Computed values

formula, space group, case, functional, theoretical band-gap energy [eV], expt.
ordered MoSe1.5Te0.5, P2/m, "2D slab, 2-layer stack", HSE12s, 1.4, "MoSe1.5Te0.5 (alloy, P63/mmc): optical gap 1.42 eV (1 layer, photoluminescence peak)"